First-principles data

| formula | symmetry | functional | remark | result | experimental value |
|---|---|---|---|---|---|
| inverse Heusler Mn2CoSi | F-43m | r²SCAN | - | max. atomic moment 3.08 μ_B; μ_0M_s 0.78 T; unsigned degree of spin polarisation at E_F 100 % | - |
| monoclinic ZrMoO4 | P2/c | r²SCAN | - | max. atomic moment 1.07 μ_B; μ_0M_s 0.32 T; magnetic energy difference ΔE = E_other − E_FM (lowest-energy other order) 2 meV per magnetic atom | - |
| cubic MnPd7 | Fm-3m | r²SCAN | - | max. atomic moment 4.27 μ_B; μ_0M_s 0.63 T; unsigned degree of spin polarisation at E_F 57 %; magnetic energy difference ΔE = E_other − E_FM (lowest-energy other order) 28 meV per magnetic atom | - |
| tetragonal Co8Ni23In | P4/mmm | r²SCAN | the magnetic order is undecided | max. atomic moment 2.10 μ_B; μ_0M_s 1.06 T; unsigned degree of spin polarisation at E_F 78 %; magnetic energy difference ΔE = E_other − E_FM (lowest-energy other order) 64 meV per magnetic atom | - |
| triclinic BaVO3 | P1 | r2SCAN+U | - | max. atomic moment 1.40 μ_B; μ_0M_s 0.00 T; magnetic energy difference ΔE = E_other − E_FM (lowest-energy other order) -5 meV per magnetic atom | - |
| monoclinic Fe7Ni3 | C2/m | r²SCAN | - | max. atomic moment 2.99 μ_B; μ_0M_s 2.23 T; unsigned degree of spin polarisation at E_F 60 %; magnetic energy difference ΔE = E_other − E_FM (lowest-energy other order) 77 meV per magnetic atom | Fe0.7Ni0.3 (alloy): saturation moment per atom 2.272 μB (2 K, mean moment, mainly bcc with minor fcc before annealing) |
| monoclinic Ag16Be7NiGe8S32 | C2 | r²SCAN | the magnetic order is undecided | max. atomic moment 1.34 μ_B; μ_0M_s 0.02 T; magnetic energy difference ΔE = E_other − E_FM (lowest-energy other order) -1 meV per magnetic atom | - |
| orthorhombic In2V2O7 | Pnma | r2SCAN+U | - | max. atomic moment 0.81 μ_B; μ_0M_s 0.19 T; magnetic energy difference ΔE = E_other − E_FM (lowest-energy other order) 3 meV per magnetic atom | - |
| triclinic LiVP4O12·6H2O | P-1 | r2SCAN+rVV10 | the magnetic order is undecided | max. atomic moment 1.55 μ_B; μ_0M_s 0.06 T; magnetic energy difference ΔE = E_other − E_FM (lowest-energy other order) 0.0 meV per magnetic atom | - |
| monoclinic MnHg8As7P8 | Cm | r2SCAN+rVV10 | the magnetic order is undecided | max. atomic moment 4.02 μ_B; μ_0M_s 0.10 T; unsigned degree of spin polarisation at E_F 41 %; magnetic energy difference ΔE = E_other − E_FM (lowest-energy other order) 0.0 meV per magnetic atom | - |
| monoclinic Fe3Ni8 | C2/m | r²SCAN | - | max. atomic moment 3.12 μ_B; μ_0M_s 1.41 T; unsigned degree of spin polarisation at E_F 66 %; magnetic energy difference ΔE = E_other − E_FM (lowest-energy other order) 39 meV per magnetic atom | - |
| hexagonal Mn5Ge3 | P63/mcm | r2SCAN+rVV10 | - | max. atomic moment 3.42 μ_B; μ_0M_s 1.60 T; unsigned degree of spin polarisation at E_F 10 %; magnetic energy difference ΔE = E_other − E_FM (lowest-energy other order) 18 meV per magnetic atom | ordered moment 2.6 μB (hexagonal D8_8 Mn5Si3-type, for Mn, magnetometry), saturation magnetisation 1.24 T |
| orthorhombic BaCr2O4 | Pmmn | r²SCAN | - | max. atomic moment 2.38 μ_B; μ_0M_s 0.00 T; magnetic energy difference ΔE = E_other − E_FM (lowest-energy other order) -36 meV per magnetic atom | - |
| orthorhombic SrCu2O3 | Cmmm | r²SCAN | - | max. atomic moment 0.51 μ_B; μ_0M_s 0.00 T; magnetic energy difference ΔE = E_other − E_FM (lowest-energy other order) -105 meV per magnetic atom | - |
| orthorhombic Fe2CoB2 | Cmmm | r²SCAN | - | max. atomic moment 2.42 μ_B; μ_0M_s 1.73 T; unsigned degree of spin polarisation at E_F 47 %; magnetic energy difference ΔE = E_other − E_FM (lowest-energy other order) 10 meV per magnetic atom | - |
| rhombohedral VSeS | R3m | r2SCAN+rVV10 | the magnetic order is undecided | max. atomic moment 0.95 μ_B; μ_0M_s 0.20 T; magnetic energy difference ΔE = E_other − E_FM (lowest-energy other order) 0.0 meV per magnetic atom | - |
| triclinic Pb7Ni8GeI8O48 | P1 | HSE | the magnetic order is undecided | max. atomic moment 0.93 μ_B; μ_0M_s 0.10 T; magnetic energy difference ΔE = E_other − E_FM (lowest-energy other order) -1 meV per magnetic atom | - |
| monoclinic Fe7Ge3 | C2/m | r²SCAN | - | max. atomic moment 2.80 μ_B; μ_0M_s 1.71 T; unsigned degree of spin polarisation at E_F 29 %; magnetic energy difference ΔE = E_other − E_FM (lowest-energy other order) 37 meV per magnetic atom | - |
| monoclinic K3GdBr6 | C2 | r2SCAN+rVV10 | the magnetic order is undecided | max. atomic moment 6.97 μ_B; μ_0M_s 0.21 T; magnetic energy difference ΔE = E_other − E_FM (lowest-energy other order) 0.0 meV per magnetic atom | - |
| tetragonal Cu2SeCl | I-42d | HSE06+D3 | - | max. atomic moment 0.27 μ_B; μ_0M_s 0.15 T | - |
| tetragonal Rb3Ge4 | P-4 | r²SCAN | - | max. atomic moment 0.07 μ_B; μ_0M_s 0.01 T; unsigned degree of spin polarisation at E_F 2 % | - |
| Cu2MoO5 | C2/m | r2SCAN+U | the magnetic order is undecided | max. atomic moment 0.70 μ_B; μ_0M_s 0.11 T; magnetic energy difference ΔE = E_other − E_FM (lowest-energy other order) -6 meV per magnetic atom | - |
| Ba4Sn11OsO16 | P1 | HSEsol | the magnetic order is undecided | max. atomic moment 0.95 μ_B; μ_0M_s 0.04 T | - |
| grattarolaite (Fe3O3(PO4)) | - | r²SCAN | - | max. atomic moment 3.71 μ_B; μ_0M_s 0.00 T; magnetic energy difference ΔE = E_other − E_FM (lowest-energy other order) -247 meV per magnetic atom | ordered moment 4.14 μB (for Fe, at 4.5 K, by neutron diffraction, on a powder) |
| Ca15Cu16CrO32 | C2/m | r2SCAN+U | the magnetic order is undecided | max. atomic moment 2.53 μ_B; μ_0M_s 0.05 T; unsigned degree of spin polarisation at E_F 1 % | - |
| orthorhombic Mo9Se11 | - | r²SCAN | the magnetic order is undecided | max. atomic moment 0.17 μ_B; μ_0M_s 0.00 T; unsigned degree of spin polarisation at E_F 0.00 %; magnetic energy difference ΔE = E_other − E_FM (lowest-energy other order) 0.0 meV per magnetic atom | - |
| Cs24Cr7MoO28 | P1 | r2SCAN+U | - | max. atomic moment 1.47 μ_B; μ_0M_s 0.00 T; magnetic energy difference ΔE = E_other − E_FM (lowest-energy other order) -37 meV per magnetic atom | - |
| Ag18MnN6Se5O18 | P1 | r²SCAN | the magnetic order is undecided | max. atomic moment 1.06 μ_B; μ_0M_s 0.02 T; magnetic energy difference ΔE = E_other − E_FM (lowest-energy other order) 0.0 meV per magnetic atom | - |
| rhombohedral Ba3Mn2RuO9 | R3m | r²SCAN | - | max. atomic moment 2.40 μ_B; μ_0M_s 0.00 T | - |
| tetragonal Mo4FeB3 | I4/mcm | r²SCAN | - | max. atomic moment 2.31 μ_B; μ_0M_s 0.00 T; unsigned degree of spin polarisation at E_F 0.00 %; magnetic energy difference ΔE = E_other − E_FM (lowest-energy other order) -29 meV per magnetic atom | - |
| monoclinic K8Li8Pb7RhF48 | C2 | PBE0 | the magnetic order is undecided | max. atomic moment 0.62 μ_B; μ_0M_s 0.01 T | - |
| La2AlGe2 | Immm | r2SCAN+rVV10 | - | max. atomic moment 0.11 μ_B; μ_0M_s 0.06 T; unsigned degree of spin polarisation at E_F 16 %; magnetic energy difference ΔE = E_other − E_FM (lowest-energy other order) 10 meV per magnetic atom | - |